First-principles data

* Fe3Pd4Ni in I4/mmm, #139: EAM (force field) volume 13.3 Å³ per atom
* plutonium dodecaboride in Fm-3m, #225, (001) slab, thickness t = 7.4 Å: DFT (PBEsol) net magnetic moment 0.40 μB per atom
* LiVF6 in C2/m: PBEsol+U calculated widest gap near the Fermi level 3.265 eV, calculated gap between filled and empty levels 3.265 eV
* Ta3Ru2Al in P4/mmm, neutral Ru vacancy, 24-atom cell, from the pure elements: SOGGA (remark: doubtful: it includes the strain energy of another functional's geometry) formation energy 2.63 eV
* HPb2PF10 in P-1, O substituting for F (site 3 of 5), 5% O: DFT-LDA net spin moment of the cell 1 μB, largest spin moment on one atom 0.906 μB
* Rb3PtO4 in I4/mmm, #139, Rb_i^× center, simulation box of 32 atoms: HSE06 hybrid DFT density of states within about 0.4 eV of the Fermi level 0.465 states/eV per atom
* GeSiCSn in Cm, #8, Ga_Si center (site 3 of 3), Ga doping level: 16.7%: optPBE-vdW density of states within about 0.4 eV of the Fermi level 0.138 states/eV per atom
* Ca6Zn5Sn in Immm, #71: r2SCAN meta-GGA density of states within about 0.4 eV of the Fermi level 0.526 states/eV per atom
* Hf2Co6B in P4/mmm, #123, Zr_Hf center, on 1 of 8 sublattice sites: r2SCAN meta-GGA density of states within about 0.4 eV of the Fermi level 0.504 states/eV per atom, spin polarisation near the Fermi level -69.54 %, net spin moment of the cell 11.85 μB, largest spin moment on one atom 0.900 μB
* Sc4In3AlN8 in Pm, #6, Al_In^× center (site 1 of 3), simulation box of 32 atoms: r2SCAN meta-GGA calculated widest gap near the Fermi level 1.528 eV, calculated gap between filled and empty levels 1.528 eV
* K2TaNbO6 in Imm2, #44, Na_K center, on 1 of 8 sublattice sites: r2SCAN meta-GGA lattice constant a 5.662 Å, lattice constant b 7.957 Å, lattice constant c 5.676 Å, mean distance from the doped site to its 12 nearest neighbours 2.816 Å, change in volume per atom -0.478 %
* La2FeIn8 in P4/mmm, #123, Mn_Fe center, on 1 of 4 sublattice sites: DFT (PBEsol) (remark: not the ground state) substitution energy 0.00 eV
* In2PAs in Pmm2, #25: HSE06 hybrid DFT calculated widest gap near the Fermi level 0.825 eV, calculated gap between filled and empty levels 0.825 eV
* FeZrBr6 in C2/m, #12, Te_Br center (site 2 of 2), on 1 of 24 sublattice sites: PET-OMat-S (machine-learned potential) (remark: doubtful: it includes the strain energy of another functional's geometry) substitution energy 1.91 eV
* Heusler ScNi2In, Nb_Sc center, Nb doping level: 12.5%: HSE06 hybrid DFT density of states within about 0.4 eV of the Fermi level 0.475 states/eV per atom
* MnFe2Ga3 in Cmmm, #65: PBEsol+DMFT largest lasting moment of a d shell in the paramagnet 2.838 μB, largest instantaneous moment of a d shell 3.157 μB
* Cu2InBi2Se2O4 in I4/mmm, #139, Sn_In center, on 1 of 4 sublattice sites: HSE06 hybrid DFT (remark: doubtful: it includes the strain energy of another functional's geometry) substitution energy 0.24 eV
* titanium trisulfide in P21/m, #11, Ru_Ti center, on 1 of 8 sublattice sites: HSE06 hybrid DFT (remark: doubtful: it includes the strain energy of another functional's geometry) substitution energy 3.79 eV
* MoRu7Co2 in Cm, #8, Vac_Ru^× center (site 7 of 7), simulation box of 30 atoms: r2SCAN meta-GGA density of states within about 0.4 eV of the Fermi level 1.043 states/eV per atom
* In2BP3 in I-4m2, #119, Fe_In center, on 1 of 10 sublattice sites: mBEEF largest spin moment on one atom 1.297 μB
* Mg2HfTi3O10 in Cm, #8, vanadium incorporated on the titanium sublattice (site 3 of 3), V doping level: 16.7%: r2SCAN meta-GGA calculated gap between filled and empty levels 1.227 eV
* La2Pt3InGa4 in C222, #21, Cd_Ga center (site 1 of 3), on 1 of 12 sublattice sites: HSE06 hybrid DFT substitution energy 1.20 eV
* VWGeSi3 in Amm2, (010) surface, 9.0 Å film: r2SCAN meta-GGA work function 4.29 eV
* CdHgS2 in Pna21, #33, P_S center (site 2 of 2), on 1 of 16 sublattice sites: MACE-MPA-0 (machine-learned potential) substitution energy 1.13 eV
* W3Mo3RuIr in R3, #146: DFT-LDA density of states within about 0.4 eV of the Fermi level 1.025 states/eV per atom
* barium nickel fluoride in Cmc21, #36, (010) slab, thickness t = 14.4 Å: DFT (PBEsol) electron affinity 5.11 eV
* TeSeO4 in Pmc21, #26: evGW@r2SCAN calculated band gap 5.54 eV
* thallium chloride in Fm-3m, #225, (001) slab, thickness t = 19.0 Å: LAK calculated band gap 3.25 eV [experimental value: bulk TlCl (cubic, Pm-3m): band gap = 3.2 eV]
* SrCaTi2O6 in I-42m, #121: r2SCAN meta-GGA volume 11.6 Å³ per atom
* Cu2SiS3, (010) film, about 11 Å thick (on the ordered crystal's own axes), with Te for the outermost S: HSEsol (remark: doubtful: this k-mesh is coarse for a metal) work function 3.89 eV
* La3Pd, (100)-oriented film, thickness ~7 Å, Sm replacing the outermost La atoms: DFT (PBEsol) work function 2.87 eV
* copper pyrovanadate in Fdd2, #43: r2SCAN+D3(BJ) (remark: not the ground state) volume 12.6 Å³ per atom [experimental value: volume = 12.67 Å³/atom (diffraction)]